DFT results

compound	space group	system	theory	remark	result	expt.
half-Heusler yttrium palladium bismuthide	-	-	DFT (r2SCAN)	doubtful: the gap is so narrow that the bands may be crossed or inverted	computed band gap 0.14 eV	band gap = 0.1 eV (4.6 K, scanning tunnelling spectroscopy)
Mg2Mn3AlSe8	R-3m	+2% biaxial strain in the (11-20) plane, other dimensions held	MACE-MPA-0 (machine-learned potential)	-	E(ε) − E(0) 7.369 meV per atom; average in-plane stress (σxx + σyy)/2 (tensile > 0) 2.456 GPa	-
Hf2SnSiO8	I-4m2, #119	+3% biaxial strain in the (001) plane	DFT (PBE)	doubtful	static dielectric constant ε0 36.9	-
ordered Ga0.5Al0.5P	P3m1, #156	-	DFT (PBEsol)	-	compression modulus 86 GPa	-
Ca2LiGe	F-43m	-	DFT (PBE)	without LO-TO splitting	ω_max(Γ) 264 cm⁻¹	-
Ge4SSe3	Pm	-	rev-vdW-DF2	-	computed band gap 0.76 eV	GeS0.25Se0.75 (alloy, Pnma): band gap = 1.27 eV (nanostructure, diffuse reflectance)
alpha-tungsten diphosphide	-	at 4.5 GPa	DFT (r2SCAN)	-	longest P bond length in the first coordination shell 2.740 angstrom; volume change -2.191 %	-
PrAu2Al2	P4/nmm, #129	-	DFT (LDA)	-	maximum site-projected spin moment 2.087 Bohr magnetons	-